HfTi3Si4 [Pmmm], -3% uniaxial strain along [100]
functional: PET-MAD-S 1.6 (machine-learned potential)
volume per atom: 15 Å³ per atom

Na4GaCl5 [C2/m], -2% biaxial strain in the (001) plane
functional: HSE06
volume per atom: 23 Å³ per atom

niobium(IV) carbide [P6₃/mmc, #194]
functional: HSE06
volume per atom: 11 Å³ per atom
expt.: NbC (Fm-3m): volume 11.16 Å³/atom (diffraction)

Au₇Si [Fm-3m, #225]
functional: PET-OMat-S (machine-learned potential)
volume per atom: 18 Å³ per atom

NbWGe [P4/nmm]
functional: mBEEF
volume per atom: 16 Å³ per atom

Pb₇S₅Se₂ [R-3m, #166], at 4 GPa
functional: MACE-MPA-0 (machine-learned potential)
volume per atom: 26 Å³ per atom

C₃₂H₃₄N₂O₂Te₂ [P-1, #2]
functional: r²SCAN+D3(BJ)
volume per atom: 9 Å³ per atom

Ta₅Mo [Cmmm, #65], at 16 GPa
functional: PBEsol
volume per atom: 16 Å³ per atom